Q: What does LDA (VWN)+U give for a nanosheet of CrOCl?
A: The largest atomic spin magnetic moment is 2.697 Bohr magnetons.

Q: What does optB88-vdW give for Hf6Co4Cu5Au (space group Amm2)?
A: The electronic density of states near the Fermi level (within about 0.4 eV) is 0.718 states/eV per atom.

Q: What does M08-SO give for Ba2HgAs2 (space group Cmc2_1) (-2.4% biaxial strain in the (001) plane)?
A: The computed lowest direct band-gap energy E_dir is 1.786 eV.

Q: What does EAM (force field) give for TaCo2 (space group Fd-3m) (+1.5% biaxial strain in the (001) plane)?
A: The atomic volume is 13.2 Å³/atom.
Experiment gives unstrained TaCo2 (Fd-3m) a volume of 12.59 Å³/atom (diffraction).

Task: estimate the MS2 result for Hf6NiGa2 (space group P-62m).
Answer: electronic density of states near the Fermi level (within about 0.2 eV) 1.032 states/eV per atom

Task: estimate the rMS-RPBEl result for InAl3As2Sb2 (space group P3m1).
Answer: enthalpy of formation -0.24 eV atom⁻¹

Q: What does DFT-r2SCAN give for MnIn2SnO6 (space group R3) (-1.5% biaxial strain in the (10-10) plane)?
A: The magnetization M is 0.50 μ_B/atom.

Q: What does LAK give for Pb3ZnSe2Te2 (space group R-3m)?
A: The computed lowest direct band-gap energy E_dir is 0.991 eV.

Task: estimate the SG4 result for BaCuSbTe3 (space group P2_1/m).
Answer: atomic volume 31.2 Å³/atom

Q: What does DFT-PBEsol give for Fe2Pd7 (space group Fmmm) (spins ferromagnetic)?
A: The magnetization M is 0.95 μ_B/atom.

Task: estimate the mBJ result for CS2 (space group P4_2/mnm) (remark: doubtful).
Answer: directional harmonic mean hole mass ⟨1/m_h*⟩⁻¹ 1.425 mₑ

Task: estimate the DFT-HSE06 result for Ta3Pd (space group Cmmm) (at 4 GPa).
Answer: atomic volume 16.8 Å³/atom

Q: What does DFT-r2SCAN give for Rh4Pt6Ni2CuAu3 (space group P1) (remark: doubtful: it includes the strain energy of another functional's geometry)?
A: The enthalpy of formation is 0.03 eV atom⁻¹.

Q: What does DFT-r2SCAN give for Sr2InBi5 (space group I4/mmm) (started as Fmmm)?
A: The electronic density of states near the Fermi level (within about 0.2 eV) is 0.549 states/eV per atom and the energy relative to the I4/mmm phase is 0.00 meV/atom.

Q: What does DFT-r2SCAN give for FeCo3Pt (space group P2_1/m) (at 12 GPa)?
A: The magnetization M is 1.74 μ_B/atom.

Task: estimate the DFT-HSE06 result for Ti2Cr2CN3 (space group Cmm2) (+1.5% uniaxial strain along [001]).
Answer: magnetization M 0.00 μ_B/atom

Task: estimate the DFT-r2SCAN result for Zr5Te4 (space group I4/m) (-3% biaxial strain in the (001) plane).
Answer: electronic density of states near the Fermi level (within about 0.2 eV) 0.541 states/eV per atom, strain-induced change in total energy 20.84 meV/atom and avg. in-plane stress (+ = tension) -4.485 GPa

Q: What does DFT-HSE06 give for Zr4Pt4SnGeSi2 (space group Pm) (+2.4% uniaxial strain along [001], other dimensions held)?
A: The computed lowest direct band-gap energy E_dir is 1.441 eV, the directional harmonic mean hole mass ⟨1/m_h*⟩⁻¹ is 0.399 mₑ, the strain-induced change in total energy is 9.026 meV/atom and the uniaxial normal stress (compression negative) is 5.996 GPa.

Q: What does DFT (LDA) give for YSn2 (space group Cmcm) (+1.2% biaxial strain in the (001) plane)?
A: The electronic density of states near the Fermi level (within about 0.2 eV) is 0.440 states/eV per atom, the strain-induced change in total energy is 2.575 meV/atom and the avg. in-plane stress (+ = tension) is 1.370 GPa.

Q: What does DFT-HSE06 give for GdLu5N6 (space group C2/m) (remark: doubtful)?
A: The effective mass of electrons is 0.17 mₑ.

Q: What does EAM (force field) give for Pt3Au7 (space group Amm2) (remark: without LO-TO splitting)?
A: The ω_max(Γ) is 135 1/cm.

Q: What does GAM give for Zn3S2Te (space group P6_3mc)?
A: The directional harmonic mean hole mass ⟨1/m_h*⟩⁻¹ is 0.345 mₑ.

Task: estimate the HSE06+D3 result for Sb4SSe3Te2 (space group R3m) (-3% biaxial strain in the (0001) plane, other dimensions held).
Answer: computed lowest direct band-gap energy E_dir 0.590 eV, directional harmonic mean hole mass ⟨1/m_h*⟩⁻¹ 0.394 mₑ, strain-induced change in total energy 18.77 meV/atom and avg. in-plane stress (+ = tension) -3.740 GPa

Task: estimate the EAM (force field) result for Ni7Al (space group I4/mmm).
Answer: second-order elastic constant C44 91.62 GPa, Poisson's ratio (Voigt–Reuss–Hill average) 0.309, isotropic aggregate V_P 5.431 km/s, isotropic aggregate V_S 2.853 km/s and elastic-constant Debye temperature T_D 421.5 K